Calculated properties

| formula | space group | case | functional | result | experiment |
|---|---|---|---|---|---|
| MoP (molybdenum monophosphide) | P$\bar{6}$m2 | at 4 GPa | PET-OMAD-S (machine-learned potential) | modulus of rigidity (Hill average) 119.4 GPa; Hill-averaged Young's modulus 306.7 GPa; second-order elastic constant C$_{11}$ 326.1 GPa; second-order elastic constant C$_{12}$ 142.1 GPa; second-order elastic constant C$_{13}$ 200.8 GPa; second-order elastic constant C$_{33}$ 455.3 GPa | - |
| Cl$_2$CsK | P4/mmm | - | PBEsol | modulus of rigidity (Hill average) 7.65 GPa; Hill-averaged Young's modulus 19.80 GPa; maximum zone-centre phonon frequency ω$_{max}$ of the modelled cell 144.9 cm-1; excess enthalpy over a mechanical mixture of Fm$\bar{3}$m KCl and Fm$\bar{3}$m CsCl 37.55 meV atom⁻¹; ν (Hill average) 0.294; aggregate compressional wave velocity V$_P$ 3.088 km/s | - |
| antifluorite disodium telluride | - | - | PET-OMAD-S (machine-learned potential) | modulus of rigidity (Hill average) 9.51 GPa; Hill-averaged Young's modulus 24.46 GPa; second-order elastic constant C$_{11}$ 30.91 GPa; second-order elastic constant C$_{12}$ 13.19 GPa; second-order elastic constant C$_{44}$ 9.97 GPa; maximum zone-centre phonon frequency ω$_{max}$ of the modelled cell 190.3 cm-1 | - |
| AlInN$_2$ | R$\bar{3}$m | - | PBEsol | modulus of rigidity (Hill average) 136.1 GPa; Hill-averaged Young's modulus 337.0 GPa; second-order elastic constant C$_{11}$ 412.5 GPa; second-order elastic constant C$_{12}$ 131.1 GPa; second-order elastic constant C$_{13}$ 93.11 GPa | - |
| Au | Fm-3m | - | PET-OMAD-S (machine-learned potential) | modulus of rigidity (Hill average) 17.57 GPa; Hill-averaged Young's modulus 50.86 GPa; second-order elastic constant C$_{11}$ 176.6 GPa; second-order elastic constant C$_{12}$ 152.9 GPa; second-order elastic constant C$_{44}$ 22.94 GPa; ν (Hill average) 0.447 | shear modulus = 27 GPa (fcc), Young's modulus = 78 GPa (293 K), C11 = 187 GPa (fcc, single crystal), C12 = 157 GPa (fcc), C44 = 45.4 GPa (single crystal, 0 K), Poisson's ratio = 0.44 (293 K) |
| zinc-blende BeSe | F-43m | -2.4% uniaxial strain along [110] | PBEsol | modulus of rigidity (Hill average) 54.61 GPa; Hill-averaged Young's modulus 134.8 GPa; strain energy 4.678 meV atom⁻¹; tension-positive uniaxial stress -3.545 GPa; ν (Hill average) 0.234 | - |
| AgRh$_3$ | Pm$\bar{3}$m | - | PET-OMAD-S (machine-learned potential) | modulus of rigidity (Hill average) 98.81 GPa; Hill-averaged Young's modulus 259.4 GPa; maximum zone-centre phonon frequency ω$_{max}$ of the modelled cell 231.9 cm-1; enthalpy of mixing ΔH$_{mix}$ with respect to pure Fm$\bar{3}$m rhodium and Fm$\bar{3}$m silver 303.1 meV atom⁻¹; ν (Hill average) 0.313; aggregate compressional wave velocity V$_P$ 5.452 km/s | - |
| Hg$_2$SeTe | P$\bar{4}$m2 | - | PBEsol | modulus of rigidity (Hill average) 13.59 GPa; Hill-averaged Young's modulus 37.12 GPa; second-order elastic constant C$_{11}$ 70.74 GPa; second-order elastic constant C$_{12}$ 27.79 GPa; second-order elastic constant C$_{13}$ 40.79 GPa; second-order elastic constant C$_{33}$ 55.76 GPa | - |
| GaSb (gallium(III) antimonide) | - | +2% biaxial strain in the (001) plane | PBEsol | modulus of rigidity (Hill average) 30.49 GPa; Hill-averaged Young's modulus 75.17 GPa; strain energy 5.077 meV atom⁻¹; ν (Hill average) 0.233; aggregate compressional wave velocity V$_P$ 4.002 km/s; polycrystalline transverse sound velocity 2.362 km/s | unstrained GaSb (F-43m): shear modulus = 34.2 GPa (isotropic average of measured elastic constants), longitudinal speed of sound = 4.3 km/s, transverse speed of sound = 2.52 km/s; unstrained GaSb (cubic, F-43m): Young's modulus = 76 GPa (298 K); unstrained GaSb (zincblende, F-43m): Poisson's ratio = 0.31 |
| NSc$_2$Se | P4/mmm | - | PBEsol | modulus of rigidity (Hill average) 88.22 GPa; Hill-averaged Young's modulus 215.1 GPa; maximum zone-centre phonon frequency ω$_{max}$ of the modelled cell 425.1 cm-1; ν (Hill average) 0.219; aggregate compressional wave velocity V$_P$ 7.085 km/s; polycrystalline transverse sound velocity 4.249 km/s | - |
| Zn2SeO | P-4m2 | - | PBEsol | modulus of rigidity (Hill average) 29.87 GPa; Hill-averaged Young's modulus 80.90 GPa; maximum zone-centre phonon frequency ω$_{max}$ of the modelled cell 388.3 cm-1; ν (Hill average) 0.354; aggregate compressional wave velocity V$_P$ 4.821 km/s; polycrystalline transverse sound velocity 2.290 km/s | - |
| rock salt rubidium bromide | - | - | PBE | modulus of rigidity (Hill average) 6.35 GPa; Hill-averaged Young's modulus 16.16 GPa; second-order elastic constant C$_{11}$ 27.08 GPa; second-order elastic constant C$_{12}$ 4.29 GPa; second-order elastic constant C$_{44}$ 4.20 GPa | shear modulus = 6.46 GPa (rock salt, single crystal, 295 K, Hill average of single-crystal constants, ultrasonic pulse), Young's modulus = 17 GPa (polycrystal, 298 K), C11 = 31.4 GPa (NaCl type, single crystal, 298 K), C12 = 5 GPa (cubic, single crystal, 300 K), C44 = 3.83 GPa (single crystal, 260 K) |